Computed values

PrPd2Sb2 [No. 139], in the unit cell of PrNi2Sb2 | PBE+U | density of states within about 0.2 eV of the Fermi level: 0.929 states/eV per atom | spin polarisation near the Fermi level: 66.93 % | largest spin moment on one atom: 2.301 μB
Ag2In2SeTe3 [C2], -1.2% biaxial strain in the (001) plane | PBEsol | longest distance from Te to its first shell of neighbours: 2.800 Å | strain normal to the (001) plane: 1.470 %
Ba3SeTe2 [No. 187], ordered P-6m2 structure with 38% unlike-atom pairs | HSE06 | theoretical band gap: 2.50 eV
BaSrAl7Ge [No. 99] | PBE | volume: 22.9 Å³/atom
NiAg3 [No. 123] | PBEsol | volume: 15.0 Å³/atom
HgAsSe2 [No. 166] | r²SCAN+rVV10 | volume: 22.8 Å³/atom
ScAlO3 [No. 74] | rigid-ion Morse (force field) | volume: 9.8 Å³/atom; vs experimental value: ScAlO3 (Pnma): volume = 9.30 Å³/atom (283 K, diffraction)
IrNi2GeSi2 [No. 6] | PBEsol | volume: 12.6 Å³/atom
TaReTe4 [No. 187], at 4 GPa | LDA | density of states within about 0.2 eV of the Fermi level: 0.807 states/eV per atom
BC8 C, +1.2% isotropic strain within the (110) plane | SCC-DFTB (tight binding) | mean electron effective mass: 0.54 m_e; vs experimental value: unstrained C (diamond, Fd-3m): electron mass = 0.386 m_e (single crystal, conductivity, time-resolved cyclotron resonance)
PbHgSe2 [No. 156] | PBEsol | lattice constant a: 4.345 Å | lattice constant c: 8.129 Å | density: 7.070 g/cm³ | mean distance to the nearest neighbour: 2.718 Å
Cs2Al2SO3 [No. 166] | PBE0@PBE | theoretical band gap: 5.41 eV